Simulation summary

compound, space group, system, theory, remark, result, lab value
B2 WMo, Pm-3m, -4.5% uniaxial strain along [111], DFT (r2SCAN), -, electronic density of states near the Fermi level (within about 0.2 eV) 0.469 states/eV per atom; strain energy 41.09 meV per atom; uniaxial tensile stress (negative in compression) -19.31 GPa, -
AlInSc3N5, No. 8, +1.2% biaxial strain in the (100) plane, SevenNet-l3i5+D3(BJ) (machine-learned potential), -, volume per atom 11 A^3/atom, -
ordered Hf0.4Zr0.6Se2, No. 139, -, PET-OMAD-S (machine-learned potential), -, volume per atom 23 A^3/atom, -
Li2BiNbO6, Amm2, -, DFT (PBE), doubtful, average electron effective mass 0.66 m0, -
Ni3PtSiGe3, No. 6, -, SCAN, -, electronic density of states near the Fermi level (within about 0.2 eV) 0.310 states/eV per atom, -
Li2HCl, No. 166, +3% uniaxial strain along [1-100], PBE+D2, -, calculated Eg 3.8 eV, -
Sn4Cu, No. 68, +1.5% biaxial strain in the (010) plane, DFT (PBE), -, unit cell dimension a 6.506 Å; unit-cell edge length b 11.87 Å; c lattice constant 6.492 Å; mass density 7.131 g/cm3; nearest-neighbor distance averaged over all atoms 2.817 Å; smallest first-neighbour distance of tin 2.817 Å, -
GaB5N3P3, No. 38, -, PBE+D3(BJ), -, hole effective mass mh* harmonically averaged over directions 0.178 m0, -
Ga3AlO6, R3, -1.5% biaxial strain in the (0001) plane, DFT (PBE), -, volume per atom 10 A^3/atom, -
In2GaNAs2, P3m1, -, PET-OMAD-S (machine-learned potential), -, minimum optical phonon frequency ω_min at the Γ point (imaginary modes negative) 36.36 cm^-1, -
Ti2Pb2P3F3, No. 47, -3% biaxial strain in the (001) plane, DFT (PBEsol), -, "electronic density of states near the Fermi level (within about 0.2 eV) 0.357 states/eV per atom; strain energy 19.46 meV per atom; average in-plane normal stress (+ tensile, − compressive) -6.013 GPa", -
BaCa2Ti3O9, Cmmm, at 3 GPa, DFT-LDA, -, calculated Eg 1.8 eV, -
SnSi2Ge3, No. 156, "+2.4% uniaxial strain along [1-100], other dimensions held", PBE+SOC, -, electronic density of states near the Fermi level (within about 0.2 eV) 0.028 states/eV per atom, -
ordered Ta0.6Nb0.4C, No. 12, +2.4% biaxial strain in the (010) plane, PET-OMat-S (machine-learned potential), -, volume per atom 12 A^3/atom, -
tetragonal BaTiO3, P4mm, +1% biaxial strain in the (001) plane, DFT (PBE), -, "strain energy 1.927 meV per atom; average in-plane normal stress (+ tensile, − compressive) 2.319 GPa", -
NiPd, No. 59, spins alternating (010) planes, DFT (PBE), -, mass density 10.34 g/cm3; nearest-neighbor distance averaged over all atoms 2.559 Å, -
SnCs2I6 double perovskite, -, +2% uniaxial strain along [111], HSE06@PBE, -, calculated Eg 1.0 eV, -
ordered Ga0.25Al0.75N, No. 156, -1.5% biaxial strain in the (0001) plane, DFT (PBEsol), -, calculated direct band gap 3.337 eV, "Ga0.25Al0.75N (alloy, wurtzite, P63mc): band gap 5.25 eV (film, 300 K, deep-UV photoluminescence)"
BaPbPI, Pmm2, at 1.5 GPa, DFT (PBE), -, volume per atom 45 A^3/atom, -
CeO2, I41/amd, -, DFT-LDA, -, total (electronic + ionic) dielectric constant 20, "CeO2 (cubic, Fm-3m): static permittivity 26"
CrVO3, R32, -1% biaxial strain in the (0001) plane, DFT (PBE), -, "maximum local spin moment 2.519 μB; strain energy 1.575 meV per atom; average in-plane normal stress (+ tensile, − compressive) -2.323 GPa", -
Pt7Li, No. 225, -, GFN1-xTB (tight binding), -, longitudinal sound velocity vl (polycrystalline) 3.394 km s⁻¹; isotropic aggregate VS 1.167 km s⁻¹; Debye temperature from elastic constants 158.0 K, -
YAl2B3N6, P-6m2, -, rVV10, -, formation enthalpy 0.3 eV/atom, -
ReMo3S5Se3, No. 156, "+1.6% biaxial strain in the (0001) plane, other dimensions held", PBE+D3(BJ), -, "electronic density of states near the Fermi level (within about 0.4 eV) 0.240 states/eV per atom; degree of spin polarisation around EF 15.62 %; maximum local spin moment 0.289 μB; strain energy 5.876 meV per atom; average in-plane normal stress (+ tensile, − compressive) 3.142 GPa", -
ordered Ge0.75Si0.25, No. 12, +3% uniaxial strain along [001], DFT-LDA, -, maximum first-shell Si–neighbour separation r_max 2.435 Å; average strain perpendicular to the loading direction -0.573 %, -
Nb2NiS5, No. 63, -1.5% biaxial strain in the (010) plane, PBE+D3(BJ), -, volume per atom 18 A^3/atom, -
La4N2O3, No. 187, at 4.5 GPa, DFT (PBE), -, unit cell dimension a 7.227 Å; c lattice constant 3.518 Å; mass density 6.590 g/cm3; nearest-neighbor distance averaged over all atoms 2.422 Å; smallest first-neighbour distance of nitrogen 2.682 Å; maximum first-shell N–neighbour separation r_max 2.776 Å, -
6H-SiC, P63mc, -, DFT (PBE), -, volume per atom 10 A^3/atom, "volume 10.36 Å³/atom (6-layer polytype, diffraction)"
NbLaO4, No. 88, +2% biaxial strain in the (001) plane, DFT (PBE), doubtful, hole effective mass mh* harmonically averaged over directions 2.453 m0, -
Al2InBP4, No. 160, -, PET-MAD-S 1.6 (machine-learned potential), -, volume per atom 20 A^3/atom, -
CaH2O2, -, sheet, DFT (r2SCAN), -, calculated Eg 4.5 eV, -
CuSnO2, -, "ultrathin sheet, +1.6% uniaxial strain along a shortest lattice vector, other dimensions held", PET-OMat-S (machine-learned potential), -, strain energy 1.915 meV per atom; 2D uniaxial stress σ (positive in tension) 1.015 N/m, -